DFT results

Task: estimate the r2SCAN+D3(BJ)-ATM result for the (100) surface of ZnAlNO (Pca2₁) (13.7 Å film).
Answer: theoretical smallest direct gap 2.245 eV

Q: What does DFT (PBEsol) give for Zn₈CS₇ (P6₃mc) (far pair) (remark: doubtful)?
A: The interaction energy of the pair (negative for attraction) is -0.292 eV.

Task: estimate the r2SCAN meta-GGA result for Rh substituting for Mo in MoP2 (Cmc21) (1 in 12).
Answer: lattice constant a 3.168 Å, lattice constant b 11.19 Å, lattice constant c 4.999 Å, mean distance from the doped site to its 7 nearest neighbours 2.516 Å and change in volume per atom 0.067 %

Q: What does HSE06 hybrid DFT give for α-PbCl2-type manganese(II) fluoride (remark: not the ground state)?
A: The volume is 11 Å³/atom.
In the lab, MnF2 (P42/mnm) shows a volume of 13.10 Å³/atom (diffraction).

Task: estimate the r2SCAN meta-GGA result for Sc substituting for Zn in ZnWO4 (P2/c) (12.5% Sc).
Answer: lattice constant a 4.692 Å, lattice constant b 5.724 Å, lattice constant c 4.933 Å, mean distance from the doped site to its 6 nearest neighbours 2.108 Å and change in volume per atom 0.772 %

Q: What does DFT (PBEsol) give for a V_O⁰ center (4-fold site) in MnPt₃O₆ (Cmmm) (30-atom cell, from the pure elements) (remark: not the ground state)?
A: The defect formation energy is 2.5 eV.

Task: estimate the r2SCAN meta-GGA result for Mo substituting for Pd in Pd2B (Pnnm) (1 in 16).
Answer: lattice constant a 4.780 Å, lattice constant b 5.060 Å, lattice constant c 3.161 Å, mean distance from the doped site to its 3 nearest neighbours 2.139 Å and change in volume per atom 0.397 %

Task: estimate the DFT (PBEsol) result for a neutral Mg vacancy in MgPd4In3 (I4/mmm) (32-atom cell, from the pure elements).
Answer: defect formation energy 2.3 eV

Task: estimate the r2SCAN meta-GGA result for the (110) surface of LiTaCoGa (F4̄3m) (8.3 Å film).
Answer: mean distance to the nearest neighbour 2.447 Å, distance between the film's outermost nuclei 8.870 Å and shortest distance between two atoms 2.343 Å

Task: estimate the r2SCAN meta-GGA result for a V_Se⁰ center (site 1 of 4) in Zn₂SSe (Cm) (32-atom cell).
Answer: mean outward shift of the defect site's first shell of neighbours -0.264 Å and largest shift of a host atom 0.757 Å

Task: estimate the DFT (PBEsol) result for a (001) film of CaCrO3 (about 8 Å thick, with S for the outermost O).
Answer: mean distance to the nearest neighbour 1.985 Å, height between the outermost atoms 8.891 Å and distance from a replaced site to the nearest atom of the rest of the film 2.359 Å

Q: What does r2SCAN+SOC give for the (110) surface of ScHf₄Rh₅ (P4/mmm) (9.2 Å film) (remark: doubtful: it includes the strain energy of another functional's geometry)?
A: The surface energy is 1.6 J/m2.

Q: What does DFT (PBEsol) give for La4Ag6CuNi (Fmm2) (remark: doubtful: the cell and its end members may not have kept one structure)?
A: The energy of mixing from La2Ag3Cu and La2Ag3Ni in the Pmm2 structure is -0.647 meV/atom.

Task: estimate the HISS result for the (001) surface of HfSeTe (F-43m) (10.9 Å film).
Answer: theoretical smallest direct gap 0.800 eV

Q: What does DFT (PBEsol) give for V substituting for La in rhombohedral LaAlO3 (R-3c) (1 in 8) (remark: doubtful: the result may have an error that comes from the set-up or the analysis)?
A: The mean distance from the doped site to its 12 nearest neighbours is 2.536 Å.

Task: estimate the WC result for a V_Cu⁰ center (site 2 of 3) in La₂Cu₄Zn₃In (P4̄m2) (30-atom cell, from the pure elements) (remark: doubtful: it includes the strain energy of another functional's geometry).
Answer: defect formation energy 0.7 eV

Task: estimate the PBEsol+DMFT result for a V_Se⁰ center (site 2 of 3) in Cr₇Se₈ (C2/m) (30-atom cell).
Answer: largest lasting moment of a d shell in the paramagnet 4.508 μB and largest instantaneous moment of a d shell 4.570 μB

Task: estimate the HISS result for Cd substituting for Zn in YCuZn (P31m) (1 in 9).
Answer: density of states within about 0.4 eV of the Fermi level 0.552 states/eV per atom

Q: What does DFT-LDA give for a (100) slab of Ba₂In₃Bi₂ (about 12 Å thick (on the ordered crystal's own axes), with Sb for the outermost Bi)?
A: The density of states within about 0.2 eV of the Fermi level is 0.495 states/eV per atom.

Task: estimate the DFT (PBEsol) result for a V_Au⁰ center (site 5 of 7) in Au₁₂CuIn₃ (Amm2) (32-atom cell).
Answer: density of states within about 0.4 eV of the Fermi level 0.326 states/eV per atom

Task: estimate the DFT (PBEsol) result for SrAgAl₅Ga (P4mm).
Answer: bulk modulus 68 GPa

Task: estimate the r2SCAN meta-GGA result for the (100) surface of Pd₂Au₃Sn₂ (C2/m) (13.8 Å film).
Answer: mean distance to the nearest neighbour 2.721 Å, distance between the film's outermost nuclei 12.46 Å and shortest distance between two atoms 2.649 Å

Q: What does r2SCAN meta-GGA give for the (010) surface of Ca2Ir2InSn3 (Cm) (4.3 Å film)?
A: The work function is 3.6 eV.

Q: What does optB88-vdW give for WC-type molybdenum mononitride?
A: The density of states within about 0.4 eV of the Fermi level is 0.586 states/eV per atom.